[GFN1-xTB (tight binding)] tetragonal Cu2HgI4, +3% strain along [001], no Poisson relaxation: calculated band gap = 2.84 eV [lab value: Cu2HgI4 (I-42m): band gap = 1.96 eV (film, optical measurement)]